Calculated properties

DFT (r2SCAN) predicts that Ga2InN3 [R3] (+0.8% uniaxial strain along [0001]) has a cell length a of 5.722 Å, a unit-cell parameter c of 16.28 Å, a theoretical density of 6.396 g/cm³, a mean NN distance of 1.983 Å, a smallest first-neighbour distance of gallium of 1.925 Å and a distance from gallium to the furthest atom in its first coordination sphere of 2.036 Å.
DFT (PBE) gives CdPbS2 [No. 156] (under 0.5 GPa) a cell length a of 4.239 Å, a unit-cell parameter c of 7.795 Å, a theoretical density of 5.254 g/cm³, a mean NN distance of 2.631 Å, a smallest first-neighbour distance of lead of 2.779 Å and a distance from lead to the furthest atom in its first coordination sphere of 3.096 Å.
DFT (PBE) gives MnB3C [P21/c] a cell length a of 5.659 Å, a b of 5.116 Å, a unit-cell parameter c of 5.740 Å and a conventional unit cell angle β of 120.0 deg.
DFT (PBEsol) gives HfO8Ti3 [No. 71] (biaxially strained by +0.75% in the (001) plane) a cell length a of 6.068 Å, a b of 6.600 Å, a unit-cell parameter c of 6.581 Å, a theoretical density of 5.671 g/cm³, a mean NN distance of 1.965 Å and a smallest first-neighbour distance of oxygen of 1.949 Å.
DFT (PBEsol) predicts that Ti3VC2N2 [Cm] (-2.4% biaxial strain in the (001) plane) has a cell length a of 9.664 Å, a b of 2.901 Å, a unit-cell parameter c of 5.217 Å, a theoretical density of 5.684 g/cm³, a mean NN distance of 2.050 Å and a smallest first-neighbour distance of vanadium of 2.023 Å.
DFT (PBEsol) gives Hf2NbO8Ti [No. 47] (biaxially strained by +2.4% in the (100) plane) a cell length a of 3.060 Å, a b of 6.873 Å, a unit-cell parameter c of 6.905 Å, a theoretical density of 7.155 g/cm³, a mean NN distance of 2.049 Å and a smallest first-neighbour distance of hafnium of 2.041 Å.
DFT (r2SCAN) predicts that HfMoN2 [No. 156] has a cell length a of 2.974 Å, a unit-cell parameter c of 17.13 Å, a theoretical density of 11.49 g/cm³ and a mean NN distance of 2.224 Å.
PBE+D3(BJ) gives SbTaSe4 [P-6m2] a cell length a of 3.521 Å, a unit-cell parameter c of 13.03 Å, a theoretical density of 7.344 g/cm³, a mean NN distance of 2.701 Å, a smallest first-neighbour distance of selenium of 2.619 Å and a distance from selenium to the furthest atom in its first coordination sphere of 2.783 Å.
DFT (r2SCAN) predicts that Ge3LaRh [No. 107] has a cell length a of 4.437 Å, a unit-cell parameter c of 10.08 Å, a theoretical density of 7.698 g/cm³, a mean NN distance of 2.590 Å, a smallest first-neighbour distance of lanthanum of 3.237 Å and a distance from lanthanum to the furthest atom in its first coordination sphere of 3.526 Å. As measured, it has a = 4.419, c = 10.049 Å (body-centred tetragonal, non-centrosymmetric, 300 K, powder XRD).
DFT (r2SCAN) gives Cr4S3Se3 [No. 146] a cell length a of 6.112 Å, a unit-cell parameter c of 17.23 Å, a theoretical density of 4.835 g/cm³, a mean NN distance of 2.437 Å, a smallest first-neighbour distance of selenium of 2.492 Å and a distance from selenium to the furthest atom in its first coordination sphere of 2.540 Å.
DFT (PBE) predicts that AuCu9Ga2 [No. 156] (biaxially strained by +1.6% in the (0001) plane) has a cell length a of 2.773 Å, a unit-cell parameter c of 24.74 Å, a theoretical density of 9.157 g/cm³, a mean NN distance of 2.585 Å, a smallest first-neighbour distance of gold of 2.773 Å and a distance from gold to the furthest atom in its first coordination sphere of 2.782 Å.
DFT (r2SCAN) predicts that Ba2O9SrTi3 [No. 65] (uniaxial strain ∥ [100]: -1.2%) has a cell length a of 5.551 Å, a b of 16.87 Å, a unit-cell parameter c of 3.982 Å, a theoretical density of 5.787 g/cm³, a mean NN distance of 2.135 Å and a smallest first-neighbour distance of titanium of 1.963 Å.
DFT (PBE) gives HgSeTeZn [No. 160] (uniaxial strain ∥ [0001]: -1%) a cell length a of 4.416 Å, a unit-cell parameter c of 21.25 Å, a theoretical density of 6.561 g/cm³, a mean NN distance of 2.583 Å, a smallest first-neighbour distance of mercury of 2.717 Å and a distance from mercury to the furthest atom in its first coordination sphere of 2.835 Å.
DFT (PBEsol) gives rhombohedral BiFeO3 [No. 161] (biaxially strained by +2.4% in the (0001) plane) a cell length a of 5.678 Å, a unit-cell parameter c of 13.38 Å, a theoretical density of 8.346 g/cm³, a mean NN distance of 2.023 Å, a smallest first-neighbour distance of iron of 1.955 Å and a distance from iron to the furthest atom in its first coordination sphere of 2.141 Å. Experiment gives unstrained BiFeO3 (R3c) a density of 8.39 g/cm³ (polycrystal, X-ray). Experiment gives unstrained BiFeO3 (rhombohedral R3c) a = 5.58, c = 13.874 Å (powder, XRD Rietveld).
DFT (PBE) gives cubic BaO3Ti [No. 221] a cell length a of 4.029 Å, a theoretical density of 5.919 g/cm³, a mean NN distance of 2.182 Å, a smallest first-neighbour distance of titanium of 2.015 Å and a distance from titanium to the furthest atom in its first coordination sphere of 2.015 Å. In experiments on BaO3Ti (Pm-3m), a = 4.01 Å (cubic perovskite, just above 120 C) and the density is 6.02 g/cm³ (cubic).
PBE+U predicts that Ni2O7SrTa2 [No. 139] has a cell length a of 3.978 Å and a unit-cell parameter c of 19.25 Å.